Ni6CuAgAl4 in I4/mmm | DFT-PBEsol | bulk modulus B 173 GPa
Ga₂Al₂BaO₇ in P6₃/m, pressurized to 6 GPa | TASK | calculated lowest direct bandgap 6.717 eV
Al₂CoW₂Nb in Pmma | DFT-PBEsol | bulk modulus B 206 GPa
Au2CuSn in P4/mmm | PET-OMat-S (machine-learned potential) | single-crystal elastic constant C11 118.2 GPa | single-crystal elastic constant C12 82.81 GPa | single-crystal elastic constant C13 90.33 GPa | single-crystal elastic constant C33 116.8 GPa | single-crystal elastic constant C44 5.63 GPa
Pb3SnS2Se2 in Pmm2 | DFT-HSE06 | longest Pb bond length in the first coordination shell 3.185 Å
Au₂Rh₂Pb₄CN in I4/mmm | MACE-MPA-0 (machine-learned potential) | formation energy from the elements 0.4 eV atom⁻¹
dimercury diiodide in I4/mmm, pressurized to 0.5 GPa | evGW@r²SCAN | calculated bandgap energy 3.0 eV; vs experimental value: HgI (I4/mmm): band gap = 2.37 eV (at 300 K, by optical absorption, on a single crystal)
NiPt₄Fe₅ in Pmmm, +3.6% biaxial strain parallel to (001) | DFT-PBEsol | net magnetization 1.6 μ_B/atom